DFT results

- NbWO4 (space group Cmmm), +1.5% uniaxial strain along [001]: PBE density of states N(E) averaged over approximately E_F ± 0.2 eV 0.512 states/eV per atom, E_strain 2.298 meV per atom, uniaxial stress σ (positive in tension) 4.434 GPa
- MoNb₇N₈ (space group Pmm2, no. 25), +2.4% biaxial strain in the (010) plane: PBEsol density of states N(E) averaged over approximately E_F ± 0.4 eV 0.271 states/eV per atom, E_strain 25.46 meV per atom, average in-plane normal stress (+ tensile, − compressive) 15.91 GPa
- γ-platinum dibismuthide: r2SCAN density of states N(E) averaged over approximately E_F ± 0.2 eV 0.384 states/eV per atom
- NbSiC₂ (space group R3m, no. 160): PBE density of states N(E) averaged over approximately E_F ± 0.2 eV 0.466 states/eV per atom, Fermi-surface average of v_F 3.316 10⁵ m/s
- tantalum(IV) telluride (TaTe₂) (space group P6₃/mmc, no. 194): r2SCAN+rVV10 (remark: doubtful: it includes the strain energy of another functional's geometry) energy difference ΔE with respect to the C2/m phase 34.59 meV per atom
- GeSi9 (space group R3m): HSE06 calculated energy band gap 1.11 eV
- SnFe₆As (space group P6̄m2, no. 187), -2% biaxial strain in the (0001) plane: PBE density of states N(E) averaged over approximately E_F ± 0.2 eV 0.643 states/eV per atom, near-E_F spin polarization -7.52 %, maximum local spin moment 2.396 μ_B, E_strain 8.383 meV per atom, average in-plane normal stress (+ tensile, − compressive) -5.192 GPa
- GaIn₃N₄ (space group Cm, no. 8), -2.4% biaxial strain in the (100) plane: SevenNet-l3i5+D3(BJ) (machine-learned potential) E_strain 14.75 meV per atom, average in-plane normal stress (+ tensile, − compressive) -6.951 GPa
- barium tin tetrafluoride (BaSnF₄) (space group R3̄m, no. 166): SevenNet-l3i5 (machine-learned potential) V/N 18.7 A^3/atom
- PrN (space group Fm-3m), +0.5% biaxial strain in the (001) plane: SevenNet-0 (machine-learned potential) E_strain 0.657 meV per atom, average in-plane normal stress (+ tensile, − compressive) 1.169 GPa
- AlGa₂SbAs₂ (space group I4̄m2, no. 119): GW (G0W0@PBE) calculated energy band gap 0.85 eV
- GeTiO3 (space group Pm-3m): r2SCAN (remark: without LO-TO splitting) top zone-centre optical mode 583 cm⁻¹
- AlGa₄P₅ (space group Imm2, no. 44), -3.6% biaxial strain in the (001) plane: HSE06@PBE calculated energy band gap 1.91 eV
- HgMgSe₂ (space group P3m1, no. 156), -0.75% uniaxial strain along [1-100]: vdW-DF-cx V/N 28.6 A^3/atom
- rutile TiO2 (space group P42/mnm), -1.2% biaxial strain in the (001) plane: PET-OMat-S (machine-learned potential) V/N 10.5 A^3/atom [observed: unstrained TiO2 (P42/mnm): volume 10.39 Å³/atom (diffraction)]
- ZrNbN2 (space group Pmm2), on the lattice of TaNbN2: PBEsol density of states N(E) averaged over approximately E_F ± 0.2 eV 0.467 states/eV per atom, Fermi-surface average of v_F 3.701 10⁵ m/s
- CsMoH3 (space group Pm-3m): PBEsol (remark: doubtful) V/N 13.8 A^3/atom
- CdCl2-type NiCl2 (space group R-3m), at 3 GPa: LDA+U maximum local spin moment 1.537 μ_B [observed: NiCl2 (R-3m) at ambient pressure: ordered moment 2.11 μB (for Ni)]
- Al₂GaIn₂Sb₅ (space group Cm, no. 8): PBEsol CBM effective mass 0.03 m_0
- orthorhombic zinc monoantimonide (space group Pbca, no. 61), +2% uniaxial strain along [100], other dimensions held: HSE06 calculated direct gap E_g,dir 0.904 eV
- NbV₂C₃ (space group P3̄m1, no. 164): MACE-MPA-0 (machine-learned potential) bulk modulus B_0 322 GPa
- AlNb₄N₅ (space group C2/m, no. 12): PBE enthalpy of formation -0.99 eV atom⁻¹
- magnesium metasilicate (MgSiO₃) (space group Cm, no. 8), at 2.5 GPa: r2SCAN calculated direct gap E_g,dir 2.509 eV [observed: MgSiO3 (enstatite, Pbca) at ambient pressure: band gap 8.8 eV (300 K, normal-incidence specular reflectance)]
- Ge₂As₂Te₅ (space group P3̄m1, no. 164), +2% uniaxial strain along [11-20]: rev-vdW-DF2 average transverse strain -0.638 %